Computed values

scheelite-type ZrGeO4, neutral Zr monovacancy, periodic cell with 24 atoms; DFT (PBEsol); average outward breathing displacement of the defect's nearest neighbours 0.206 angstrom; maximum host-atom displacement Δr_max 0.484 angstrom
BaSrHfTiO6 (Pmmm); revPBE (remark: doubtful: it includes the strain energy of another functional's geometry); E_mix (ref. BaSrTi2O6 and BaSrHf2O6, both P4/mmm) 12.60 meV atom⁻¹
Y2Ge2O7 (C2/m); vdW-DF-cx; computed bandgap energy 4.07 eV
ZnAlInSe4 (I-4); PET-OMat-S+D3(BJ) (machine-learned potential); Debye temperature (elastic) 239.2 K
GaIn3Se2S2 (P3m1), Te incorporated on the Se sublattice (site 1 of 2), on 1 of 8 sublattice sites; DFT (LDA); computed largest gap near EF 0.285 eV; computed E_gap (HOMO-LUMO) 0.285 eV
NbTaN2(010) slab (Pmc21), 5.7 Å thick; DFT (PBE); D(E) averaged from about 0.2 eV below to about 0.2 eV above EF 0.417 states/eV per atom
Na2MoO4 (Fd-3m), V substituting for Mo, 1 in 8; DFT (PBEsol); total spin magnetic moment of the cell 1 μ_B; largest local spin magnetic moment μ_spin 0.196 μ_B
AlScN2 (P-4m2), neutral Sc monovacancy, periodic cell with 32 atoms; DFT (r2SCAN); total spin magnetic moment of the cell 3 μ_B; largest local spin magnetic moment μ_spin 0.467 μ_B
InS (P63/mmc), ultrathin sheet, 2 layers thick; PBE+D3(BJ); conduction band minimum below the vacuum level 4.73 eV
Bi2Sb2Se3Te3, Br incorporated on the Te sublattice (site 2 of 3) in a sheet, on 1 of 6 sublattice sites; DFT (PBEsol) (remark: doubtful); total spin magnetic moment of the cell 0.292 μ_B; largest local spin magnetic moment μ_spin 0.020 μ_B
W4SeTe7 (P3m1), Sb incorporated on the W sublattice (site 2 of 4), on 1 of 12 sublattice sites; rVV10; cell parameter a 3.622 angstrom; c 28.12 angstrom; average distance from the impurity site to the 6 nearest atoms 2.991 angstrom; per-atom volume change ΔV/V0 2.732 %
Ni2YSi2(100) slab (I4/mmm), 3.9 Å thick; DFT (PBEsol); specific surface energy 1.97 J/m^2
Sn3TiO8 (P3m1); rigid-ion Morse (force field); volume per atom 27.5 Å3/atom
WMoTe3S, sheet; LAK (remark: doubtful); conduction band minimum below the vacuum level 3.89 eV
IrTaSi2(100) slab (Pmn21), 6.2 Å thick; DFT (PBE); E_vac − EF 4.60 eV
Sr2Cl2BrI(11-20) slab (R3m), 7.2 Å thick; DFT (PBE); VBM depth below vacuum 5.78 eV
ZnCd3S2Se2(010) slab (Cm), 10.3 Å thick; hybrid DFT (HSE06); computed Eg^dir 2.732 eV
SnSi5C6 (P31m); PBE+D3(BJ); electron band mass 0.40 mₑ
spinel Rh2MgO4 (Fd-3m); DFT (PBEsol); volume per atom 11.3 Å3/atom [lab value: volume = 11.08 Å³/atom (diffraction)]
Ga3PtY (I-4m2), neutral interstitial O, periodic cell with 25 atoms; DFT (r2SCAN); D(E) averaged from about 0.4 eV below to about 0.4 eV above EF 0.337 states/eV per atom
α-WB (I41/amd); DFT (r2SCAN); formation energy per atom -0.37 eV per atom [lab value: formation enthalpy = -63 kJ/mol (α, tetragonal Bg α-MoB-type, 298 K)]
Be4Se3S (P-43m); hybrid DFT (HSE06); computed bandgap energy 3.49 eV
SnGe (F-43m), Al incorporated on the Sn sublattice, 25% Al doping; DFT (PBEsol); D(E) averaged from about 0.4 eV below to about 0.4 eV above EF 0.299 states/eV per atom
AlGa2In2As5(11-20) slab (R3m), 4.2 Å thick; DFT (PBE); conduction band minimum below the vacuum level 3.64 eV
VPt2Se6 (C2/m); PBE+D3(BJ) (remark: doubtful: the cell's symmetry or starting geometry may have kept it from a lower structure); formation energy per atom -0.41 eV per atom
VOCl (Pmmn); PBE+D3(BJ); net magnetic moment μ 0.67 μ_B/atom
SiGe5 (P21); DFT (PBEsol); average bond length from Si to its 4 closest atoms 2.434 angstrom
Zn2Mg3O5(100) slab (C2/m), 4.3 Å thick; DFT (LDA); mean NN distance 1.871 angstrom; extent of the slab's atomic coordinates along the surface normal 3.209 angstrom; shortest interatomic distance 1.826 angstrom
Au2Ba(11-20) slab (P6/mmm), 7.2 Å thick; DFT (r2SCAN); computed bandgap energy 0.00 eV
MgF2(001) slab (Pa-3), 4.9 Å thick; HSE06@PBE; computed bandgap energy 8.07 eV [lab value: bulk MgF2 (P42/mnm): band gap = 12.4 eV (reflectance)]
2H-SnS2 (P-3m1), ultrathin sheet, 2 layers thick; PET-OMat-S+D3(BJ) (machine-learned potential); energy of cleavage 0.32 J/m^2
rhombohedral BN, ultrathin sheet, 5 layers thick; DFT (LDA) (remark: doubtful); conduction band minimum below the vacuum level 1.81 eV [lab value: BN (cubic, F-43m): electron affinity = -0.3 eV]